DFT results

At the r²SCAN level, ZrMoTi2Si4 [Pm] shows a crystal density of 5.374 g cm⁻³, a mean nearest-neighbor separation of 2.496 angstrom, a lattice parameter along the a axis of 5.052 angstrom, a length of lattice vector b of 3.695 angstrom, a c-axis lattice parameter of 6.544 angstrom and a conventional unit-cell parameter β of 91.38 °. At the PBEsol+U level, AgZnPO4 [I-4] (biaxial ε_∥ = +1.6%, (001) plane) shows a min. optical phonon freq. at Γ (imag. as negative) of 67.63 cm⁻¹, an average high-frequency dielectric constant of 3.162, a directionally averaged long-wavelength refractive index of 1.778 and a Δn (n_e − n_o) of -0.024. According to EAM (force field), A15 Ta3Au [Pm-3n] (+0.5% biaxial strain in the (001) plane) has an average volume per atom of 19.1 Å³ per atom. In the lab, unstrained Ta3Au (Pm-3n) shows a volume of 17.78 Å³/atom (diffraction). According to r²SCAN, CrB-type ZrSi (+2.4% axial strain in the [010] direction) has a density of states N(E) averaged over approximately E_F ± 0.2 eV of 0.275 states/eV per atom, a mean Fermi speed of 5.315 10⁵ m/s, a strain energy of 9.231 meV/atom and a stress along the uniaxial loading direction (positive for tension) of 6.845 GPa. At the Stillinger-Weber (force field) level, Cd3Zn3S2Te4 [Cm] (biaxial ε_∥ = +1.5%, (001) plane) shows a min. optical phonon freq. at Γ (imag. as negative) of 51.86 cm⁻¹. According to PET-OMat-S (machine-learned potential), CaCrMnP2 [I-4m2] has a min. optical phonon freq. at Γ (imag. as negative) of 172.8 cm⁻¹. According to PET-OMat-S (machine-learned potential), zinc-blende Sn0.5Ge0.5 (biaxial ε_∥ = +4.5%, (001) plane) has a strain energy of 22.93 meV/atom and an average of the two in-plane principal stresses (tension taken as positive) of 2.752 GPa. According to r²SCAN, SrCaCuGa [R3m] has an electrical resistivity at 300 K of 31.2 μΩ cm.